Computed values

DFT-r2SCAN run on intermetallic Sc2Au3Zn [P-3m1, no. 164] finished: nearest neighbours (Au–Zn) = 2.77 Å, nearest neighbours (Sc–Au) = 2.80 Å
DFT-HSE06 run on Sn5O2(PO4)2 [P-1, no. 2] finished: calculated band gap = 3.54 eV
DFT-r2SCAN run on yttrium tantalum manganese silicide (Y2TaMnSi2) [P-4m2, no. 115] finished: volume = 19.9 Å³/atom
r2SCAN+rVV10 run on Y2TeSe [P63/mmc] finished: elastic constant (C11) = 113 GPa, elastic constant (C12) = 52.0 GPa, elastic constant (C13) = 62.3 GPa, elastic constant (C33) = 123 GPa, elastic constant (C44) = 67.8 GPa
DFT-r2SCAN run on TaNb5Mo4 [P4/mmm] finished: nearest neighbours (Nb–Mo) = 2.77 Å, nearest neighbours (Ta–Nb) = 2.86 Å
r2SCAN+U run on LiCe3(PO4)4 [P1, no. 1] finished: field gradient Vzz (Li) = -0.075 ×10²¹ V/m², field gradient's asymmetry (Li) = 0.37, quadrupole coupling size (Li) = 0.073 MHz, highest NQR line (Li) = 0.037 MHz
DFT-r2SCAN run on Sb2(HPO3)3 [P-1, no. 2] finished: volume = 14.3 Å³/atom [experimental value: volume = 13.85 Å³/atom (diffraction)]
DFT-HSE06 run on Cs3CaMg2Br9 [P-3m1] finished: calculated least direct gap = 4.90 eV, calculated band gap with spin-orbit coupling = 4.63 eV, calculated least direct gap with spin-orbit coupling = 4.83 eV
DFT-r2SCAN run on intermetallic ScTi5Ru6 [Immm, no. 71] (remark: metallic, and in good metals electrons carry most of the heat) finished: bulk over shear modulus = 1.99, longitudinal sound speed = 6.54 km/s, transverse sound speed = 3.59 km/s, mean sound speed = 4.00 km/s, Debye temperature = 486 K, minimum lattice thermal conductivity = 1.3 W/(m K)
r2SCAN+U+rVV10 run on C12H24Ca2N6NiO24 [P-1, no. 2] finished: effective density of valence states at 300 K = 5.7e+20 per cm³, distance to the next valence band of its spin = 0.22 eV, distance to the valence top of the other spin = 0.74 eV
DFT-r2SCAN run on scandium hafnium zirconium arsenide (ScHf2ZrAs4) [P2/m, no. 10] finished: states at Fermi level with spin-orbit coupling = 0.42 per eV per atom
DFT-r2SCAN run on intermetallic Fe7Ni [Im-3m, no. 229] finished: magnetisation = 2.46 T, spin polarisation at Fermi level = -15 %
r2SCAN+rVV10 run on potassium barium cerium sulfide (K2BaCeS4) [Imma, no. 74] finished: nearest neighbours (Ce–S) = 2.70 Å, nearest neighbours (Ba–S) = 3.09 Å, nearest neighbours (K–S) = 3.12 Å
r2SCAN+rVV10 run on LiNO2·H2O [P21/c] finished: shear modulus = 9.7 GPa, Young's modulus = 25.6 GPa, Poisson ratio = 0.32, density = 1.72 g/cm³, hydrostatic bulk modulus = 20.4 GPa, universal anisotropy index = 4.8 [experimental value: LiNO2(H2O) (phase not stated): density = 1.615 g/cm³ (273 K)]
DFT-r2SCAN run on intermetallic WRu5Ga4 [P4/mmm, no. 123] finished: resistivity times mean free path along worst axis = 27.4 ×10⁻¹⁶ Ω m²
DFT-r2SCAN run on intermetallic Sr2PdAl3 [P63/mmc, no. 194] finished: field gradient Vzz (Sr) = 3.70 ×10²¹ V/m², field gradient's asymmetry (Sr) = 0.00, quadrupole coupling size (Sr) = 27.3 MHz, highest NQR line (Sr) = 4.55 MHz, field gradient Vzz (Pd) = -1.53 ×10²¹ V/m², field gradient's asymmetry (Pd) = 0.00
DFT-r2SCAN run on Ca2AgSi [P21/m] finished: volume = 25.6 Å³/atom
DFT-r2SCAN run on thorium iron phosphide (ThFe5P3) [Pnma, no. 62] finished: electrons per atom (filled shells, Th 6d) = 3.2, band centre from the Fermi level (filled shells, Th 6d) = -3.65 eV, electrons per atom (filled shells, Th 5f) = 0.7, band centre from the Fermi level (filled shells, Th 5f) = -2.07 eV, electrons per atom (filled shells, Fe 3d) = 6.8, band centre from the Fermi level (filled shells, Fe 3d) = -2.79 eV
DFT-r2SCAN run on Na5Co2S5 [I4mm] finished: formation energy = -0.96 eV/atom
DFT-r2SCAN run on Ag2ZnSbS4 [I-4] finished: states at the Fermi level per eV per atom of its element (Ag 4d) = 0.078, states at the Fermi level per eV per atom of its element (Zn 3d) = 0.014, states at the Fermi level per eV per atom of its element (Sb 5s) = 0.47, states at the Fermi level per eV per atom of its element (Sb 5p) = 0.008, states at the Fermi level per eV per atom of its element (S 3p) = 0.41
DFT-r2SCAN run on strontium manganese germanide (SrMnGe) [P4/nmm, no. 129] finished: elastic constant (C11) = 111 GPa, elastic constant (C12) = 8.3 GPa, elastic constant (C13) = 30.9 GPa, elastic constant (C33) = 63.5 GPa, elastic constant (C44) = 37.1 GPa, elastic constant (C66) = 41.5 GPa
r2SCAN+rVV10 run on C10H9NO [P21, no. 4] finished: field gradient Vzz (O) = -17.9 ×10²¹ V/m², field gradient's asymmetry (O) = 0.28, quadrupole coupling size (O) = 11.1 MHz, highest NQR line (O) = 3.27 MHz, field gradient Vzz (N) = -7.76 ×10²¹ V/m², field gradient's asymmetry (N) = 0.04
r2SCAN shifted to the HSE06 gap run on CaIrO3-type aluminium oxide finished: refractive index at long wavelengths = 1.77, electronic permittivity = 3.13, refractive index at 589 nm = 1.78, birefringence at long wavelengths = 0.025, birefringence at 589 nm = 0.026, Abbe number = 83 [experimental value: Al2O3 (corundum, R-3c): size of the birefringence = 0.008 (single crystal, visible); Al2O3 (phase not stated): electronic permittivity = 3.1 (from n squared); Al2O3 (sapphire, R-3c): refractive index = 1.768 (single crystal, at 587.6 nm)]
r2SCAN+rVV10 run on C12H9Cl2N5OZn2 [C2/c, no. 15] finished: distance to the next valence band = 0.00 eV